DFT results

CdZn2O3 (Imm2)
functional: PBE
volume: 14 Å³ per atom

ordered Ga0.5Al0.5N (P3m1, trigonal), +1.2% biaxial strain parallel to (0001)
functional: PBE
volume: 11 Å³ per atom

FeCoPtNi (Pmmm)
functional: PBE
volume: 12 Å³ per atom

Mn (Im-3m, cubic)
functional: CHGNet 0.3.0 (machine-learned potential)
volume: 11 Å³ per atom
lab value: Mn (I-43m): volume = 12.20 Å³/atom (diffraction)

Li4AsH (I4_1/a, tetragonal), -0.75% [001] uniaxial strain
functional: AM05
volume: 15 Å³ per atom

TiCoCu2 (P4mm), at 3 GPa
functional: PBEsol
volume: 12 Å³ per atom

L12 Ni3Ge
functional: PBE
volume: 11 Å³ per atom

hexagonal BN, -3% biaxial strain parallel to (0001)
functional: GFN1-xTB (tight binding)
volume: 9 Å³ per atom
lab value: unstrained BN (P63/mmc): volume = 9.04 Å³/atom (diffraction)

GaAl2N3 (C222), +2% biaxial strain in the (100) plane
functional: r2SCAN
volume: 11 Å³ per atom

Sc2InAlN4 (I-4m2, tetragonal), -0.8% biaxial strain parallel to (100)
functional: PET-MAD-S 1.6 (machine-learned potential)
volume: 11 Å³ per atom

cubic KZnF3
functional: PBE
volume: 14 Å³ per atom
lab value: volume = 13.29 Å³/atom (diffraction)

14H-SiC (P3m1)
functional: GFN1-xTB (tight binding)
volume: 11 Å³ per atom
lab value: volume = 10.35 Å³/atom (diffraction)